Experimentally, Ca2CuO3 (Immm) has a highest zone-centre phonon of 670 cm⁻¹ (powder, FTIR transmission). At the PET-OMAD-S (machine-learned potential) level, Ca2CuO3 [Immm] (remark: without LO-TO splitting) shows a highest-frequency Γ mode without LO–TO splitting of 650 cm-1.

At the PET-OMat-S (machine-learned potential) level, orthorhombic RbCa$_2$TaO$_5$ [Immm] (remark: without LO-TO splitting) shows a highest-frequency Γ mode without LO–TO splitting of 703 cm-1.

At the r2SCAN+D3(BJ) level, monoclinic TaWSe$_3$S [Pm] (-0.75% equibiaxial strain in (001)) (remark: without LO-TO splitting) shows a highest-frequency Γ mode without LO–TO splitting of 371 cm-1.

According to PBEsol, orthorhombic BaSr$_2$CaSe$_4$ [Cmmm] (-0.75% equibiaxial strain in (010)) (remark: without LO-TO splitting) has a highest-frequency Γ mode without LO–TO splitting of 203 cm-1.

At the r2SCAN level, tetragonal CuPt [P4/mmm] (remark: without LO-TO splitting) shows a highest-frequency Γ mode without LO–TO splitting of 232 cm-1.

In experiments on AgInTe2 (I-42d) at ambient pressure, the highest zone-centre phonon is 168 cm⁻¹ (far-infrared reflectivity). At the HISS level, chalcopyrite AgInTe$_2$ (under 1 GPa) (remark: without LO-TO splitting) shows a highest-frequency Γ mode without LO–TO splitting of 178 cm-1.

At the PBEsol level, orthorhombic LuO$_2$ [Immm] (remark: without LO-TO splitting) shows a highest-frequency Γ mode without LO–TO splitting of 885 cm-1.

According to HSE06, Zr2Si [I4/mcm] (remark: without LO-TO splitting) has a highest-frequency Γ mode without LO–TO splitting of 342 cm-1.

In experiments on ZnS (F-43m), the highest zone-centre phonon is 277 cm⁻¹ (Raman scattering at room temperature). At the PBEsol level, 9R-ZnS [R3m] (remark: without LO-TO splitting) shows a highest-frequency Γ mode without LO–TO splitting of 337 cm-1.

According to r2SCAN, tetragonal ScAsS [P4/nmm] (remark: without LO-TO splitting) has a highest-frequency Γ mode without LO–TO splitting of 282 cm-1.

According to r2SCAN, Rb2BaSn2Te4 [C2/m] (on the lattice of Cs2BaSn2Te4) (remark: without LO-TO splitting) has a highest-frequency Γ mode without LO–TO splitting of 157 cm-1.

According to PBEsol, tetragonal Hg$_3$SnSeTe$_3$ [P4/mmm] (remark: without LO-TO splitting) has a highest-frequency Γ mode without LO–TO splitting of 142 cm-1.

According to PET-MAD-S 1.6 (machine-learned potential), rhombohedral CsRhS$_2$ [R$\bar{3}$m] (remark: without LO-TO splitting) has a highest-frequency Γ mode without LO–TO splitting of 316 cm-1.

According to MACE-MPA-0 (machine-learned potential), tetragonal InSn [P4/mmm] (remark: doubtful: it relaxed to a cell whose proportions differ from the given one's by over 8%; without LO-TO splitting) has a highest-frequency Γ mode without LO–TO splitting of 101 cm-1.

According to r2SCAN, anti-CdCl2-type Y$_2$C (+0.8% equibiaxial strain in (0001)) (remark: without LO-TO splitting) has a highest-frequency Γ mode without LO–TO splitting of 391 cm-1.

At the PET-OMAD-S (machine-learned potential) level, rhombohedral MgHgS$_2$ [R3m] (remark: without LO-TO splitting) shows a highest-frequency Γ mode without LO–TO splitting of 327 cm-1.

According to PET-OMAD-S (machine-learned potential), tetragonal Li$_4$OI$_2$ [I4/mmm] (remark: without LO-TO splitting) has a highest-frequency Γ mode without LO–TO splitting of 565 cm-1.

At the r2SCAN level, BaIrRhO6 [P312] (-0.5% uniaxial strain along [0001]) (remark: without LO-TO splitting) shows a highest-frequency Γ mode without LO–TO splitting of 697 cm-1.

According to HSE06, Pd3CuSn2 [P4/mmm] (remark: without LO-TO splitting) has a highest-frequency Γ mode without LO–TO splitting of 170 cm-1.

At the PBEsol level, tetragonal ScAlN$_2$ [P$\bar{4}$m2] (under 6 GPa) (remark: without LO-TO splitting) shows a highest-frequency Γ mode without LO–TO splitting of 680 cm-1.

According to r2SCAN, tetragonal TaNb$_5$Co$_2$ [I4/mmm] (remark: without LO-TO splitting) has a highest-frequency Γ mode without LO–TO splitting of 234 cm-1.

Experiment gives unstrained InSb (zinc blende, F-43m) a highest zone-centre phonon of 180 cm⁻¹ (Raman spectroscopy). According to PET-OMat-S (machine-learned potential), wurtzite InSb ([0001] axis strained uniaxially by +0.75%) (remark: without LO-TO splitting) has a highest-frequency Γ mode without LO–TO splitting of 162 cm-1.

According to r2SCAN, cubic Sr$_3$CaO$_4$ [Pm$\bar{3}$m] (remark: without LO-TO splitting) has a highest-frequency Γ mode without LO–TO splitting of 348 cm-1.

According to HSE06, La2Al2O2Se3S [Pmc21] (remark: without LO-TO splitting) has a highest-frequency Γ mode without LO–TO splitting of 814 cm-1.

According to EAM (force field), tetragonal Zr$_2$TiAu [P4/mmm] (-1.6% equibiaxial strain in (100)) (remark: without LO-TO splitting) has a highest-frequency Γ mode without LO–TO splitting of 237 cm-1.

According to MACE-MPA-0 (machine-learned potential), SrMgTiPt2 [I-4m2] (remark: without LO-TO splitting) has a highest-frequency Γ mode without LO–TO splitting of 290 cm-1.

According to PET-OMat-S (machine-learned potential), Cu2ZnGeS2Se2 [Fmm2] (remark: without LO-TO splitting) has a highest-frequency Γ mode without LO–TO splitting of 314 cm-1.

According to HSE12s, rhombohedral LaAgGa$_2$ [R$\bar{3}$m] (remark: without LO-TO splitting) has a highest-frequency Γ mode without LO–TO splitting of 182 cm-1.

At the PBEsol level, hexagonal Hf$_2$SiN [P6$_3$/mmc] (remark: without LO-TO splitting) shows a highest-frequency Γ mode without LO–TO splitting of 541 cm-1.

According to LDA, hexagonal H [P6$_3$/mmc] (under 2 GPa) (remark: without LO-TO splitting) has a highest-frequency Γ mode without LO–TO splitting of 4164 cm-1.

At the PBEsol level, Mn2FeGa [P4/mmm] (remark: without LO-TO splitting) shows a highest-frequency Γ mode without LO–TO splitting of 321 cm-1.

At the r2SCAN level, monoclinic In$_2$AlP$_2$As [Cm] (under 1 GPa) (remark: without LO-TO splitting) shows a highest-frequency Γ mode without LO–TO splitting of 413 cm-1.